Computed values

CeIn2Ni in Cmcm, No. 63 was studied in r2SCAN meta-GGA, where its density equals 8.09 g/cm³, its energy above competing phases equals 17 meV/atom, its cohesive energy equals 3.83 eV/atom and its states at Fermi level equals 0.71 per eV per atom.

Within r2SCAN meta-GGA, CdCu2O4Ti in I-42m, No. 121 is found to have a magnetic moment of 0.00 μB per atom.

Within r2SCAN meta-GGA, Ba2CrS4 in I4/mmm, No. 139 is found to have a volume of 24.9 Å³ per atom.

CaGa2Se4 in C2/m, No. 12 was studied in r2SCAN+rVV10, where its volume equals 27.2 Å³ per atom. Experiment gives CaGa2Se4 (Fddd) a volume of 25.00 Å³/atom (diffraction).